At the PBE+D3(BJ) level, LiSe2O2Cl in Imm2 shows a ΔE$_f$ of 0.22 eV atom⁻¹.
At the GGA-PBEsol level, ZrTiSrBaO$_6$ in F$\bar{4}$3m, cubic (-0.8% biaxial strain in the (001) plane) shows a mean atomic volume of 13.1 Å³ per atom.
According to r2SCAN+rVV10, Re$_3$WSTe$_7$ in Pm, monoclinic has a density of states within about 0.4 eV of the Fermi energy of 0.396 states/eV per atom.
According to GGA-PBEsol, FeMg$_3$Si$_2$O$_8$ in Pmc2$_1$, orthorhombic (-1% biaxial strain in the (001) plane) has a magnetization M of 0.29 μB/atom.
According to GW (G0W0@PBEsol), GaInO$_3$ in R3m, rhombohedral has a theoretical band-gap energy of 2.82 eV. Experiment gives GaInO3 (β-Ga2O3 type, C2/m) a band gap of 3.3 eV (approximate).
At the SevenNet-l3i5 (machine-learned potential) level, ZrHfSi$_2$O$_8$ in P2, monoclinic shows a ΔE$_f$ of -2.87 eV atom⁻¹.
At the DFT-LDA level, ordered Hf$_{0.5}$Zr$_{0.5}$O$_2$ in P$\bar{4}$m2, tetragonal (-0.75% biaxial strain in the (001) plane) shows a lowest zone-center optical phonon frequency (negative if imaginary) of 126.4 cm-1.
According to GGA-PBEsol, V$_3$Ti$_3$GeSi$_2$ in P$\bar{6}$, hexagonal has a density of states within about 0.2 eV of the Fermi energy of 1.062 states/eV per atom, a spin polarization near E$_F$ of 27.04 % and a largest atomic spin magnetic moment of 0.420 Bohr magnetons.
According to PET-MAD-S 1.6 (machine-learned potential), ordered Ti$_{0.5}$Zr$_{0.5}$N in P4/mmm, tetragonal (remark: without LO-TO splitting) has a highest optical phonon frequency at Γ of 541 cm-1.
At the PBE+D3(BJ) level, BiLiO$_2$ in P$\bar{6}$m2, hexagonal (remark: doubtful) shows a theoretical smallest direct gap of 1.566 eV.
According to GW (G0W0@PBE), anatase-type SnO2 in I41/amd (-3% uniaxial strain along [110], other dimensions held) has a theoretical band-gap energy of 3.49 eV. Measurements on unstrained SnO2 (phase not stated) find a band gap of 3.5 eV (before swift heavy ion irradiation).
At the PET-MAD-S 1.6 (machine-learned potential) level, rock-salt NaCl in Fm-3m (-1% uniaxial strain along [001]) shows a mean atomic volume of 21.8 Å³ per atom. Measurements on unstrained NaCl (Fm-3m) find a volume of 22.19 Å³/atom (diffraction).
According to GGA-PBEsol, hcp Ru in P6$_3$/mmc, hexagonal (+2% biaxial strain in the (0001) plane) has a mean atomic volume of 13.7 Å³ per atom. In the lab, unstrained Ru (P63/mmc) shows a volume of 13.57 Å³/atom (diffraction).
At the GGA-PBE level, LuB$_3$O$_6$ in C2, monoclinic (remark: doubtful) shows a b-axis length of 6.045 angstrom, a c lattice constant of 6.760 angstrom and a mean distance d$_{avg}$ of the 6 nearest atoms from the Lu site of 2.263 angstrom.
According to PET-OMat-S (machine-learned potential), AlGaInN$_3$ in P3m1, trigonal has a lowest zone-center optical phonon frequency (negative if imaginary) of 112.4 cm-1.
At the GGA-PBE level, Pt$_2$RuMo$_3$Si$_3$ in P3m1, trigonal shows a ΔE$_f$ of -0.14 eV atom⁻¹.